Calculated properties

Task: estimate the optPBE-vdW result for Sn2Ge5Si in P3m1 (+3% uniaxial strain along [0001]).
Answer: volume per atom 27 A^3/atom

Task: estimate the PBEsol result for CoZn2 in P-3m1.
Answer: volume per atom 12 A^3/atom

Task: estimate the r2SCAN result for K$_{2}$CdSnS$_{4}$ in I-4.
Answer: volume per atom 29 A^3/atom

Q: What does PET-OMAD-S (machine-learned potential) give for MoIr$_{3}$Al$_{2}$ in P4/mmm?
A: The volume per atom is 14 A^3/atom.

Task: estimate the PET-OMat-S+D3(BJ) (machine-learned potential) result for KNa$_{2}$P in Fm-3m.
Answer: volume per atom 22 A^3/atom

Q: What does HSE06 give for tetragonal Tl2BaPtO4 in I-4m2, tetragonal?
A: The volume per atom is 18 A^3/atom.

Experiment gives unstrained SnSe2 (P-3m1) a volume of 25.73 Å³/atom (diffraction).
Task: estimate the PET-OMat-S+D3(BJ) (machine-learned potential) result for 1T-SnSe2 in P-3m1 (+3% uniaxial strain along [11-20]) (remark: doubtful: it relaxed to a cell whose proportions differ from the given one's by over 8%).
Answer: volume per atom 25 A^3/atom

Task: estimate the HSE06 result for TaNbCo$_{6}$ in Fm-3m (under biaxial strain of +1% in the (110) plane).
Answer: volume per atom 12 A^3/atom

Task: estimate the r2SCAN+SOC result for V$_{5}$Pd in Cmmm.
Answer: volume per atom 13 A^3/atom

Q: What does PET-MAD-S 1.6 (machine-learned potential) give for Sr$_{5}$BaO$_{6}$ in C2/m?
A: The volume per atom is 18 A^3/atom.

Task: estimate the r2SCAN+rVV10 result for YIn$_{2}$SbTe$_{6}$ in Pm.
Answer: volume per atom 33 A^3/atom

Q: What does rVV10 give for Ca$_{2}$Fe$_{3}$CoSi$_{4}$ in C222?
A: The volume per atom is 15 A^3/atom.